Relaxed structures from a DFT study of Pt on Ba's site in BaTiO3 (R3m)

They can include metastable forms and reference structures, such as a clean host or a free molecule. Learned potentials proposed many of the starting structures, and made any amorphous part.

A periodic cell (Ba11O36PtTi12, charge +2), relaxed in r2SCAN with forces of up to 0.21 eV/Å left:
60
Lattice="-5.6797 6.5584 -4.6628 2.8399 8.198 4.6628 5.6797 6.5584 -4.6628" pbc="T T T"
Ba 0.033 9.846 -6.959
O -2.851 9.822 -6.876
O 2.888 9.816 -6.916
O -1.437 12.284 -6.918
O 1.39 12.29 -6.885
O -0.013 14.753 -6.858
Ti 0.003 13.116 -5.994
Ti -2.663 8.285 -5.856
Ti 2.79 8.215 -5.768
Ba 2.825 11.505 -4.656
Ba 0.018 16.402 -4.656
O 2.794 6.524 -4.556
Ba 0.017 6.556 -4.637
O -1.521 8.955 -4.575
O 1.398 8.989 -4.619
O -0.032 11.401 -4.583
O 4.231 13.942 -4.579
O 1.446 13.96 -4.568
O 2.84 16.387 -4.598
O 1.374 18.823 -4.562
O 4.152 9.096 -4.493
Ti 5.54 9.796 -3.564
Ti 2.849 14.679 -3.573
Ti 2.985 4.994 -3.543
Ti 0.056 9.938 -3.441
Ba -2.886 8.172 -2.36
Ba -0.003 3.335 -2.348
O -1.433 5.791 -2.301
Ba 2.827 8.186 -2.313
O 1.39 10.635 -2.319
O -4.157 10.719 -2.257
O -1.427 10.703 -2.258
Ba 0.037 13.106 -2.328
O 2.86 13.107 -2.26
Ba 5.747 13.125 -2.275
O -1.395 15.604 -2.343
O 4.412 15.585 -2.252
O 1.378 5.766 -2.225
O -0.01 8.174 -2.23
O 4.242 10.668 -2.231
O 1.434 15.591 -2.228
O -2.71 13.353 -1.952
Ti -0.043 6.55 -1.287
Ti 2.951 11.541 -1.152
Ti -2.824 11.401 -1.111
Pt -2.343 15.047 -0.791
O 1.141 2.151 -0.052
O -0.409 14.694 -0.069
Ba 2.828 4.921 0.02
Ba 0.001 9.823 0.019
O 4.222 12.279 0.04
O 0.006 4.811 0.092
O 4.196 7.352 0.088
O 2.785 9.818 0.073
O 1.351 12.373 0.051
O 1.409 7.371 0.167
O -1.396 12.169 0.154
Ti 2.828 8.185 1.003
Ti -0.079 12.997 1.119
O 1.678 9.019 2.723

A periodic cell (Ba11O36PtTi12, charge +4), relaxed in r2SCAN with forces of up to 0.19 eV/Å left:
60
Lattice="-5.6797 6.5584 -4.6628 2.8399 8.198 4.6628 5.6797 6.5584 -4.6628" pbc="T T T"
O 0.093 14.431 -7.255
O 2.876 9.808 -6.902
O -1.444 12.178 -6.899
O 1.39 17.252 -6.854
O 1.408 12.112 -6.845
Ti -0.014 12.936 -5.983
Ti -2.726 8.29 -5.874
Pt -5.183 7.317 -4.71
O 4.537 8.683 -4.713
O 2.712 6.536 -4.556
Ba -0.052 6.55 -4.649
O -4.192 9.044 -4.56
O -1.411 8.957 -4.618
O 1.422 9.042 -4.551
O -0.033 11.416 -4.567
Ba 2.832 11.425 -4.623
Ba -2.849 11.481 -4.625
O 1.45 13.929 -4.611
O 4.24 13.931 -4.597
Ba -0.051 16.314 -4.646
O 2.74 16.446 -4.584
O -3.242 6.52 -4.547
Ti 0.081 9.807 -3.573
Ti 2.784 14.618 -3.493
Ti 2.637 5.076 -3.404
Ti 5.668 9.972 -3.431
Ba -0.042 3.289 -2.307
O 1.391 5.698 -2.252
O -1.411 5.769 -2.259
Ba -2.864 8.136 -2.311
Ba 2.885 8.173 -2.335
O 4.282 10.52 -2.332
O -1.483 10.648 -2.277
Ba -0.068 13.132 -2.285
O 2.84 13.085 -2.289
Ba 5.66 13.124 -2.266
O 1.322 15.505 -2.25
Ba 2.872 17.945 -2.298
O 0.048 17.96 -2.336
O 0.009 8.15 -2.233
O 1.429 10.659 -2.236
O 4.235 15.565 -2.247
O -2.907 13.201 -1.868
Ti -0.134 6.604 -1.187
Ti -2.698 11.282 -1.151
Ti 5.725 16.246 -1.245
Ti 2.702 11.487 -1.125
O 8.006 13.714 -0.531
Ba -0.004 9.76 0.036
O 1.457 12.321 0.025
O -0.031 4.848 0.087
O 1.458 7.32 0.117
O 2.836 9.833 0.08
O -1.33 12.095 0.11
O 4.404 12.26 0.061
O 4.202 7.403 0.163
Ti 2.757 8.239 1.084
Ti -0.157 12.983 1.21
O 1.291 8.993 2.281
O 4.036 9.032 2.69

A periodic cell (Ba11O36PtTi12), relaxed in r2SCAN with forces of up to 0.31 eV/Å left:
60
Lattice="-5.6797 6.5584 -4.6628 2.8399 8.198 4.6628 5.6797 6.5584 -4.6628" pbc="T T T"
Ba -0.005 9.851 -6.959
O -2.853 9.806 -6.87
O 2.824 9.862 -6.916
O -1.447 12.303 -6.896
O -0.017 14.776 -6.893
O 1.447 17.249 -6.876
O 1.407 12.309 -6.837
Ti -0.008 13.119 -6.024
Ti -2.808 8.259 -5.831
O 2.791 6.543 -4.611
O -1.425 9.012 -4.558
O 1.374 9.02 -4.559
O 4.246 9.06 -4.603
O -0.019 11.405 -4.586
Ba -2.838 11.491 -4.631
Ba 2.854 11.469 -4.639
O 1.484 13.992 -4.582
O 4.247 13.983 -4.566
Ba 0.001 16.374 -4.621
O 2.842 16.414 -4.561
O -2.922 6.629 -4.458
Ti 5.672 9.746 -3.612
Ti 0.031 9.799 -3.564
Ti 2.892 14.754 -3.555
Ti -2.813 4.873 -3.439
Ba 0.215 12.994 -2.507
Ba 2.855 8.183 -2.356
Ba 0.011 3.272 -2.299
Ba -2.867 8.202 -2.302
Ba 5.693 13.109 -2.315
O -1.426 5.749 -2.242
O 1.374 5.772 -2.235
O -0.019 8.18 -2.235
O 1.465 10.644 -2.232
O -1.468 10.733 -2.207
O 4.243 10.666 -2.223
O 2.876 13.095 -2.242
O 1.337 15.583 -2.203
O 4.256 15.608 -2.241
Ti 0.02 6.537 -1.223
Ti -2.878 11.413 -1.178
Ti 2.92 11.451 -1.215
Ti 5.746 16.314 -1.215
Pt -1.719 14.117 -0.802
Ba 0.003 9.858 -0.004
Ba 2.83 14.735 0.004
O 1.418 2.557 0.104
O -0.021 4.916 0.091
O 1.439 7.394 0.085
O 4.215 7.41 0.13
O 2.84 9.837 0.098
O 4.25 12.305 0.099
O 7.008 12.254 0.106
O 1.317 12.358 0.091
O -1.526 12.339 0.201
Ti 2.815 8.209 1.08
Ti 5.75 13.154 1.059
O 1.327 9.075 2.341
O 2.736 6.634 2.505
O 4.157 9.085 2.507

A periodic cell (Ba11O36PtTi12, charge +1, atomic moments summing to 0.9 μB), relaxed in r2SCAN with forces of up to 0.39 eV/Å left:
60
Lattice="-5.6797 6.5584 -4.6628 2.8399 8.198 4.6628 5.6797 6.5584 -4.6628" pbc="T T T"
Ba 0.024 9.848 -6.952
O -2.849 9.845 -6.904
O 2.825 9.867 -6.945
O -1.44 12.3 -6.904
O -0.008 14.773 -6.901
O 1.446 17.251 -6.885
O 1.414 12.312 -6.84
Ti 0.007 13.114 -6.022
Ti -2.757 8.318 -5.843
Ba -0.003 6.538 -4.648
O 2.802 6.545 -4.62
O -3.044 6.594 -4.57
O -1.449 8.993 -4.573
O 1.375 9.019 -4.562
O 4.249 9.051 -4.611
O -0.022 11.409 -4.574
Ba -2.826 11.501 -4.613
Ba 2.859 11.458 -4.631
O 1.481 13.985 -4.568
O 4.243 13.973 -4.57
Ba 0.012 16.36 -4.625
O 2.85 16.423 -4.574
Ti 5.683 9.739 -3.614
Ti 0.071 9.815 -3.536
Ti 2.904 14.688 -3.522
Ti -2.769 4.809 -3.373
Ba 0.171 13.017 -2.461
Ba 2.865 8.18 -2.358
Ba 0.02 3.275 -2.288
O -1.446 5.757 -2.284
Ba -2.864 8.177 -2.312
O 1.441 10.647 -2.254
O 2.866 13.117 -2.262
Ba 5.71 13.088 -2.312
O 1.372 5.774 -2.24
O -0.022 8.177 -2.236
O -1.469 10.726 -2.206
O 4.227 10.674 -2.224
O 1.333 15.6 -2.208
O 4.264 15.599 -2.242
Ti 0.048 6.54 -1.209
Ti 2.932 11.455 -1.189
Ti 5.758 16.249 -1.174
Ti -2.867 11.321 -1.133
Pt -1.859 14.203 -0.751
Ba 0.002 9.843 0.004
O 1.419 2.563 0.091
O -0.026 4.923 0.074
O 1.434 7.39 0.085
O 4.208 7.423 0.133
O 2.834 9.853 0.079
O 4.242 12.304 0.077
O 7.009 12.259 0.099
O 1.321 12.356 0.079
O -1.553 12.401 0.182
Ti 2.822 8.246 1.06
Ti 5.773 13.129 1.084
O 1.334 9.065 2.342
O 2.803 6.681 2.548
O 4.132 9.102 2.501

A periodic cell (Ba11O36PtTi12, charge +3, atomic moments summing to 0.9 μB), relaxed in r2SCAN with forces of up to 0.16 eV/Å left:
60
Lattice="-5.6797 6.5584 -4.6628 2.8399 8.198 4.6628 5.6797 6.5584 -4.6628" pbc="T T T"
O -2.85 9.836 -6.886
Ba 0.025 9.841 -6.944
O 2.877 9.821 -6.947
O -1.44 12.289 -6.926
O 1.392 12.283 -6.88
O -0.01 14.752 -6.863
Ti 0.011 13.122 -5.994
Ti -2.67 8.318 -5.867
Ti 2.79 8.175 -5.737
Ba 0.02 16.393 -4.656
O 2.793 6.533 -4.572
Ba 0.017 6.561 -4.644
O -1.528 8.952 -4.567
O 1.41 8.988 -4.625
O -0.036 11.399 -4.586
Ba 2.832 11.491 -4.643
O 4.226 13.946 -4.58
O 1.454 13.963 -4.568
O 2.848 16.409 -4.597
O 1.368 18.829 -4.565
O 4.174 9.074 -4.524
Ti 2.86 14.665 -3.557
Ti 2.999 4.994 -3.539
Ti 5.545 9.815 -3.548
Ti 0.056 9.937 -3.45
Ba 0.003 3.335 -2.324
O -1.445 5.787 -2.313
Ba -2.895 8.178 -2.341
Ba 2.835 8.197 -2.32
O 1.381 10.639 -2.32
O -4.176 10.711 -2.265
O -1.438 10.712 -2.258
Ba 0.046 13.105 -2.35
O 2.862 13.115 -2.269
Ba 5.741 13.125 -2.284
O -1.396 15.606 -2.335
O 4.411 15.593 -2.257
O 1.37 5.771 -2.231
O -0.016 8.166 -2.235
O 4.245 10.661 -2.247
O 1.415 15.591 -2.218
O -2.689 13.371 -1.886
Ti -0.029 6.558 -1.284
Ti 2.947 11.547 -1.153
Ti -2.829 11.372 -1.106
O 1.167 2.144 -0.055
O -0.494 14.649 -0.065
Ba 2.824 4.93 0.023
Ba 0.009 9.802 0.009
O 4.213 12.274 0.025
O 1.353 12.38 0.048
O 0.009 4.81 0.092
O 4.193 7.356 0.097
O 2.789 9.832 0.065
O -1.396 12.177 0.146
O 1.413 7.372 0.164
Ti 2.825 8.214 0.986
Ti -0.033 12.977 1.189
O 1.688 9.005 2.699
Pt 3.328 8.491 3.875

A periodic cell (Ba11O36PtTi12, charge +6), relaxed in r2SCAN with forces of up to 0.50 eV/Å left:
60
Lattice="-5.6797 6.5584 -4.6628 2.8399 8.198 4.6628 5.6797 6.5584 -4.6628" pbc="T T T"
O 0.06 14.522 -7.337
O 2.822 9.81 -6.948
O 1.402 12.154 -6.857
O -1.419 12.154 -6.812
Ti -2.703 8.193 -5.788
Ti 0.02 12.866 -5.837
O 4.497 8.773 -4.72
O -1.412 8.903 -4.627
O -4.211 9.07 -4.593
O 0.008 11.398 -4.585
Ba 2.834 11.437 -4.641
Ba -2.843 11.483 -4.571
O 1.422 13.915 -4.612
O 4.224 13.942 -4.606
O -3.305 6.589 -4.533
O 1.478 8.939 -4.536
O 2.741 16.376 -4.531
Ti 2.761 14.714 -3.587
Ti 0.122 9.694 -3.526
Ti 5.65 10.031 -3.389
Ti 2.68 4.829 -3.216
O 1.434 5.731 -2.3
O -1.402 5.786 -2.26
Ba 2.915 8.14 -2.292
Ba -2.882 8.155 -2.292
O 0.011 8.167 -2.284
O -1.47 10.603 -2.287
O 1.413 10.618 -2.263
O 4.239 10.567 -2.31
Ba -0.081 13.108 -2.326
Ba 5.642 13.133 -2.329
O 0.016 17.933 -2.31
Ba 2.865 17.942 -2.291
O 7.021 10.628 -2.175
O -2.922 13.001 -2.21
O 2.817 13.021 -2.249
O 1.289 15.478 -2.222
O 4.269 15.532 -2.155
Ti 5.712 16.408 -1.371
Ti -2.697 11.385 -1.276
Ti -0.149 6.583 -1.171
Ti 2.695 11.469 -1.223
Pt 0.384 0.896 0.021
Ba 5.593 9.748 0.024
Ba -0.017 9.787 -0.015
O 1.329 12.357 0.039
Ba 2.823 14.675 0.014
O -0.022 4.894 0.072
O 1.437 7.361 0.056
O 4.231 7.412 0.12
O 2.839 9.831 0.091
O -1.482 12.189 0.08
O 4.484 12.36 0.082
O 7.717 14.122 0.1
O 6.354 14.434 0.057
Ti 2.729 8.179 1.097
Ti -0.193 13.049 1.096
O 1.302 9.011 2.271
Ba 2.76 11.493 2.306
O 3.926 8.999 2.782

A periodic cell (Ba11O36PtTi12, charge +6, atomic moments summing to 1.8 μB), relaxed in r2SCAN with forces of up to 0.46 eV/Å left:
60
Lattice="-5.6797 6.5584 -4.6628 2.8399 8.198 4.6628 5.6797 6.5584 -4.6628" pbc="T T T"
O 0.058 14.522 -7.283
O 2.831 9.814 -6.93
O 1.402 12.154 -6.882
O -1.44 12.137 -6.787
O 1.346 17.184 -6.836
Ti -0.016 12.886 -5.875
Ti -2.682 8.229 -5.758
O 4.486 8.71 -4.738
O -3.299 6.593 -4.57
O -1.415 8.912 -4.635
O -4.218 9.064 -4.606
O 0.025 11.386 -4.584
Ba -2.839 11.463 -4.576
Ba 2.841 11.462 -4.635
O 1.44 13.918 -4.607
O 4.24 13.946 -4.604
O -1.429 13.957 -4.57
O 1.496 8.942 -4.547
O 2.755 16.373 -4.529
Ti 2.758 14.728 -3.596
Ti 0.156 9.746 -3.498
Ti 5.685 10.031 -3.367
Ti 2.665 4.824 -3.222
O 1.426 5.721 -2.304
O -1.409 5.791 -2.27
Ba 2.921 8.141 -2.302
Ba -2.877 8.161 -2.293
O 0.015 8.17 -2.287
O -1.44 10.591 -2.288
O 1.427 10.617 -2.263
O 4.256 10.567 -2.312
O -2.9 12.96 -2.264
Ba -0.058 13.111 -2.34
Ba 5.652 13.125 -2.313
O 0.008 17.926 -2.318
Ba 2.859 17.954 -2.307
O 2.836 13.024 -2.235
O 1.286 15.484 -2.216
O 4.322 15.532 -2.165
Ti -2.674 11.418 -1.298
Ti 5.689 16.448 -1.32
Ti -0.153 6.599 -1.172
Ti 2.723 11.496 -1.185
Pt 0.359 0.884 0.049
O 1.428 7.347 0.044
Ba 0.003 9.803 -0.006
Ba 5.604 9.752 0.028
O 1.35 12.355 0.035
Ba 2.826 14.699 0.016
O -0.022 4.885 0.074
O 2.852 9.811 0.101
O -1.47 12.198 0.069
O 4.442 12.337 0.082
O 7.627 14.086 0.08
O 6.268 14.443 0.093
Ti 2.743 8.132 1.062
Ti -0.201 13.082 1.097
O 1.322 8.997 2.275
Ba 2.753 11.508 2.308
O 3.76 8.958 2.801

A periodic cell (Ba11O36PtTi12, charge +5, atomic moments summing to 0.9 μB), relaxed in r2SCAN with forces of up to 0.45 eV/Å left:
60
Lattice="-5.6797 6.5584 -4.6628 2.8399 8.198 4.6628 5.6797 6.5584 -4.6628" pbc="T T T"
O 0.114 14.46 -7.263
O 2.876 9.824 -6.939
O 1.409 12.12 -6.872
O -1.433 12.186 -6.901
O 1.405 17.276 -6.855
Ti 0.006 12.917 -5.995
Ti -2.7 8.282 -5.885
O 2.458 20.381 -4.953
Pt -5.168 7.382 -4.698
O 4.563 8.713 -4.7
O 2.791 6.499 -4.597
O -3.253 6.576 -4.577
O -1.407 8.949 -4.638
O 1.438 9.021 -4.559
O -4.187 9.07 -4.579
O -0.02 11.409 -4.58
Ba 2.836 11.406 -4.648
Ba -2.841 11.489 -4.639
O 1.432 13.912 -4.622
O 4.224 13.92 -4.608
O 2.748 16.393 -4.588
Ti 0.097 9.799 -3.58
Ti 2.757 14.593 -3.524
Ti 2.634 5.033 -3.391
Ti 5.661 9.99 -3.432
O 0.057 17.971 -2.359
Ba -0.045 3.298 -2.317
O 1.399 5.706 -2.27
O -1.405 5.763 -2.271
Ba -2.854 8.11 -2.334
Ba 2.899 8.156 -2.346
O 4.28 10.538 -2.335
O -1.476 10.64 -2.295
O 1.422 10.652 -2.251
Ba -0.09 13.135 -2.292
O 2.815 13.074 -2.298
Ba 5.606 13.114 -2.304
O 1.325 15.501 -2.268
Ba 2.877 17.935 -2.296
O 0.012 8.149 -2.24
O 4.25 15.559 -2.238
O -3.051 13.233 -1.561
Ti -0.132 6.603 -1.196
Ti 2.684 11.498 -1.157
Ti 5.706 16.2 -1.235
Ti -2.7 11.193 -1.145
Ba -0.006 9.745 0.036
Ba 5.616 9.752 0.007
O 1.428 12.325 0.01
Ba 2.794 14.738 0.009
O -0.024 4.856 0.081
O 1.451 7.32 0.136
O 2.822 9.846 0.056
O -1.37 12.096 0.104
O 4.39 12.267 0.058
O 4.178 7.414 0.202
Ti 2.747 8.298 1.056
Ti -0.136 12.939 1.21
O 1.305 8.989 2.303
O 4.019 9.036 2.679

A periodic cell (Ba25O78PtTi26, charge +2), relaxed in r2SCAN:
130
Lattice="-2.8399 11.4772 -4.6628 -8.5196 -1.6396 -9.3255 -5.6797 6.5584 9.3255" pbc="T T T"
O -9.894 4.146 -11.544
O -9.95 9.014 -11.523
Ti -11.367 9.833 -10.649
Ba -8.517 8.209 -9.292
O -8.474 3.204 -9.222
O -9.944 5.747 -9.206
O -11.351 8.163 -9.206
O -12.804 10.675 -9.205
O -9.882 10.687 -9.214
O -7.096 10.675 -9.226
O -14.181 13.093 -9.218
Ti -8.638 1.618 -8.185
Ti -11.332 6.579 -8.228
Ti -8.504 11.464 -8.248
Ba -8.502 4.929 -6.979
Ba -11.329 9.842 -6.992
O -8.531 -0.002 -6.864
O -7.029 2.439 -6.938
O -9.917 2.475 -6.884
O -11.34 4.886 -6.858
O -5.657 4.901 -6.872
O -12.803 7.4 -6.864
O -9.894 7.407 -6.874
O -7.09 7.412 -6.884
O -8.484 9.835 -6.885
Ba -5.619 9.874 -6.924
O -12.723 12.317 -6.875
O -9.923 12.322 -6.869
Ti -11.345 3.285 -5.885
Ti -5.677 3.266 -5.917
Ti -8.46 8.229 -5.89
Ti -11.32 13.122 -5.904
Ba -11.298 6.586 -4.671
Ba -8.498 1.638 -4.641
O -7.108 4.1 -4.572
Ba -5.67 6.569 -4.646
O -12.749 9.028 -4.558
O -7.065 9.045 -4.555
Ba -14.165 11.469 -4.647
Ba -8.494 11.477 -4.64
O -5.653 1.62 -4.548
O -9.895 4.122 -4.539
O -4.206 4.124 -4.533
O -8.499 6.534 -4.544
O -4.28 9.018 -4.529
O -9.958 9.052 -4.541
O -11.356 11.473 -4.546
O -5.691 11.481 -4.532
O -15.59 13.821 -4.478
O -12.842 14.036 -4.543
O -9.905 13.956 -4.531
Ti -8.473 4.916 -3.576
Ti -11.325 9.874 -3.568
Ti -5.588 9.89 -3.584
Ti -2.83 4.889 -3.546
Ti -14.292 14.671 -3.53
Ba -11.297 3.255 -2.316
Ba -5.656 3.277 -2.313
O -12.711 5.784 -2.319
Ba -8.445 8.239 -2.325
Ba -2.859 8.206 -2.288
Ba -14.185 8.263 -2.315
Ba -11.365 13.138 -2.316
Ba -5.684 13.102 -2.288
O -12.767 15.653 -2.267
O -4.086 0.846 -2.219
O -2.77 3.248 -2.226
O -8.487 3.259 -2.21
O -7.056 5.745 -2.221
O -4.261 5.746 -2.216
O -9.939 5.765 -2.193
O -11.344 8.2 -2.197
O -5.669 8.158 -2.197
O -12.795 10.703 -2.212
O -9.922 10.688 -2.223
O -7.135 10.692 -2.188
O -4.268 10.656 -2.196
O -14.186 13.129 -2.213
O -8.514 13.108 -2.21
Ti -5.661 6.563 -1.243
Ti -11.162 6.68 -1.171
Ti -14.193 11.482 -1.225
Ti -8.515 11.49 -1.232
Ti -2.854 1.685 -1.096
Pt -13.675 5.23 -0.768
O -11.752 4.862 -0.039
Ba -8.475 4.914 0.028
Ba -2.848 4.961 0.022
O -13.029 7.082 -0.038
Ba -5.662 9.846 0.023
Ba -11.344 9.897 0.035
Ba -8.508 14.737 0.018
O -4.258 2.464 0.086
O -5.674 4.878 0.126
O -10.006 7.346 0.128
O -7.154 7.388 0.122
O -4.231 7.397 0.135
O -8.541 9.792 0.124
O -12.744 12.331 0.122
O -9.963 12.328 0.127
O -7.077 12.317 0.136
O -11.361 14.749 0.09
O -1.503 2.564 0.181
Ti -5.695 3.292 1.131
Ti -5.656 13.123 1.085
Ti -11.359 13.156 1.092
Ti -8.425 8.26 1.189
Ba -11.406 6.542 2.331
Ba -5.659 6.561 2.33
O -7.104 4.123 2.443
O -4.201 4.116 2.442
O -7.091 9.028 2.415
Ba -8.516 11.508 2.358
O -9.861 14.07 2.437
O -8.502 6.545 2.457
O -9.94 9.028 2.451
O -5.677 11.457 2.456
O -7.127 14.032 2.456
O -8.369 16.656 2.743
Ti -8.561 4.926 3.414
Ti -5.629 9.878 3.449
Ti -8.484 14.714 3.558
Ba -8.529 8.217 4.687
O -8.519 13.123 4.749
O -4.276 5.736 4.772
O -7.068 5.756 4.848
O -5.697 8.182 4.772
O -7.114 10.69 4.769
Ti -5.665 6.569 5.686
O -6.809 7.393 7.409

A periodic cell (Ba25O78PtTi26, charge +4), relaxed in r2SCAN:
130
Lattice="-2.8399 11.4772 -4.6628 -8.5196 -1.6396 -9.3255 -5.6797 6.5584 9.3255" pbc="T T T"
O -9.93 4.128 -11.558
O -9.958 8.867 -11.482
Ti -11.362 9.694 -10.668
Ba -8.525 8.198 -9.298
O -12.787 10.691 -9.334
O -9.923 10.682 -9.292
O -8.558 3.237 -9.228
O -9.974 5.755 -9.218
O -11.393 8.163 -9.237
O -7.117 10.671 -9.208
O -14.196 13.092 -9.23
Ti -8.538 11.467 -8.266
Ti -11.375 6.546 -8.248
Ti -8.526 1.792 -8.092
O -8.435 -0.301 -7.286
O -9.939 2.358 -6.967
Ba -8.546 4.946 -6.958
Ba -11.353 9.841 -7.028
Ba -5.686 9.854 -6.95
O -7.145 2.426 -6.914
O -11.361 4.867 -6.855
O -5.683 4.87 -6.884
O -9.909 7.404 -6.875
O -7.108 7.366 -6.904
O -8.519 9.801 -6.891
O -12.771 12.305 -6.906
O -9.993 12.302 -6.907
Ti -5.635 3.287 -5.872
Ti -8.536 8.212 -5.895
Ti -11.377 13.117 -5.933
Ti -11.454 3.324 -5.795
Ba -11.345 6.577 -4.657
Ba -14.156 11.421 -4.652
Ba -8.57 11.512 -4.668
Ba -8.519 1.638 -4.632
O -5.697 1.612 -4.573
O -9.914 4.087 -4.574
O -7.133 4.11 -4.564
O -4.255 4.087 -4.578
Ba -5.714 6.514 -4.641
O -12.742 9.022 -4.58
O -6.935 9.008 -4.57
O -9.927 9.054 -4.554
O -11.381 11.46 -4.553
O -5.802 11.489 -4.555
O -12.848 14.041 -4.557
O -9.902 13.95 -4.562
O -8.535 6.53 -4.544
O -15.551 13.753 -4.519
Ti -8.514 4.896 -3.583
Ti -11.35 9.855 -3.588
Ti -2.847 4.801 -3.49
Ti -14.308 14.658 -3.538
Ti -5.876 10.025 -3.383
Ba -5.663 13.143 -2.35
Ba -11.371 3.301 -2.261
Ba -5.685 3.255 -2.305
Ba -2.86 8.143 -2.295
Ba -14.207 8.235 -2.317
Ba -8.503 8.205 -2.326
O -5.644 8.163 -2.287
O -4.283 10.551 -2.276
Ba -11.393 13.146 -2.337
O -4.263 0.856 -2.221
O -8.532 3.25 -2.238
O -2.833 3.307 -2.239
O -10.044 5.706 -2.216
O -4.304 5.732 -2.234
O -7.103 5.752 -2.223
O -11.356 8.159 -2.249
O -12.813 10.664 -2.217
O -9.927 10.685 -2.208
O -7.131 10.651 -2.247
O -14.183 13.088 -2.224
O -8.521 13.088 -2.209
O -12.77 15.625 -2.24
O -13.01 5.782 -1.954
Ti -5.689 6.55 -1.269
Ti -14.214 11.474 -1.255
Ti -2.827 1.533 -1.23
Ti -11.232 6.663 -1.185
Ti -8.649 11.57 -1.153
O -1.14 2.162 -0.054
Ba -8.499 4.898 0.021
Ba -2.877 4.933 0.032
Pt -13.716 5.713 -0.036
Ba -5.686 9.826 0.025
Ba -11.355 9.87 0.029
Ba -8.549 14.757 0.012
O -4.238 2.523 0.129
O -11.787 4.908 0.127
O -5.697 4.903 0.11
O -9.943 7.327 0.069
O -12.729 7.433 0.122
O -7.128 7.403 0.094
O -4.237 7.377 0.111
O -8.539 9.781 0.114
O -12.745 12.302 0.122
O -9.925 12.305 0.109
O -7.066 12.291 0.082
O -11.368 14.711 0.114
Ti -5.64 13.099 1.016
Ti -5.684 3.291 1.082
Ti -8.454 8.212 1.119
Ti -11.447 13.157 1.129
O -7.129 4.105 2.442
Ba -11.342 6.539 2.367
O -8.512 6.531 2.436
Ba -5.696 6.551 2.355
O -10.006 9.017 2.423
O -7.102 9.019 2.423
O -4.295 9.019 2.436
Ba -8.521 11.45 2.352
O -5.67 11.433 2.407
O -7.123 13.952 2.381
O -4.239 4.134 2.487
O -9.902 14.074 2.533
O -8.549 16.526 2.823
Ti -8.545 4.911 3.403
Ti -5.649 9.852 3.406
Ti -8.376 14.573 3.497
O -9.036 17.028 4.134
Ba -8.547 8.18 4.661
O -7.033 5.718 4.809
O -5.663 8.18 4.785
O -7.15 10.697 4.762
O -8.584 13.162 4.76
O -4.261 5.745 4.873
Ti -5.768 6.65 5.791
O -7.231 7.396 6.946
